Computed values

* thulium(III) telluride (Fddd, #70): r2SCAN+rVV10 average volume per atom 33.0 Å3/atom
* HgRbFr$_2$F$_6$ (Fm$\bar{3}$m, #225): r²SCAN average volume per atom 22.4 Å3/atom
* Ca$_3$Si$_2$As$_4$ (P2$_1$/c, #14): r²SCAN average volume per atom 23.8 Å3/atom [measured: volume 23.92 Å³/atom (diffraction)]
* Ga$_2$Os (Fddd, #70): r²SCAN average volume per atom 14.1 Å3/atom
* Sn$_2$CuS$_4$ (Fd$\bar{3}$m, #227): r²SCAN average volume per atom 21.2 Å3/atom
* zinc-blende Sn$_{0.5}$Ge$_{0.5}$: r²SCAN average volume per atom 28.8 Å3/atom
* Cu$_4$Sc$_3$Si$_2$ (P$\bar{6}$2m, #189): r²SCAN average volume per atom 15.4 Å3/atom
* FrCrV2O7 (P2/c): r2SCAN+U average volume per atom 13.7 Å3/atom
* Sc3Zr2Al (Cmmm): r²SCAN average volume per atom 22.4 Å3/atom
* UPaNa$_2$Se$_4$ (P2/m, #10): r2SCAN+rVV10 average volume per atom 25.7 Å3/atom
* Zn$_8$IrMg$_3$ (R3m, #160): r²SCAN average volume per atom 14.9 Å3/atom
* Ta$_2$NiTe$_2$O$_{10}$ (P$\bar{1}$, #2): r2SCAN+U average volume per atom 12.6 Å3/atom
* PdTi$_2$P$_2$ (P6$_3$/mmc, #194): r²SCAN average volume per atom 15.4 Å3/atom
* niobium diselenide (P$\bar{6}$m2, #187): r2SCAN+rVV10 average volume per atom 24.5 Å3/atom [measured: NbSe2 (R3m): volume 21.62 Å³/atom (diffraction)]
* MoNb$_2$Si$_2$ (P4/mbm, #127): r²SCAN average volume per atom 15.3 Å3/atom
* Ta$_2$Ce$_3$N$_6$ (I4/mmm, #139): r²SCAN average volume per atom 14.6 Å3/atom
* K$_2$SrSe$_2$O$_8$ (R$\bar{3}$m, #166): r²SCAN average volume per atom 15.1 Å3/atom
* Rh$_3$MgSc$_2$ (P4/mmm, #123): r²SCAN average volume per atom 15.9 Å3/atom
* RbPb2BiCl8 (P2/m): r2SCAN+rVV10 average volume per atom 32.3 Å3/atom
* PbAg$_2$Cs$_3$Br$_9$ (P$\bar{3}$m1, #164): r2SCAN+rVV10 average volume per atom 33.5 Å3/atom
* alpha-calcium borohydride (Fddd, #70): r²SCAN average volume per atom 9.5 Å3/atom
* TiBa$_2$Se$_4$ (Pnma, #62): r2SCAN+rVV10 average volume per atom 30.5 Å3/atom
* Pt$_4$FeY$_2$Ge$_3$ (P$\bar{4}$m2, #115): r²SCAN average volume per atom 18.1 Å3/atom
* Pd$_3$NiTi$_2$HfAs$_4$ (Pm, #6): r²SCAN average volume per atom 16.6 Å3/atom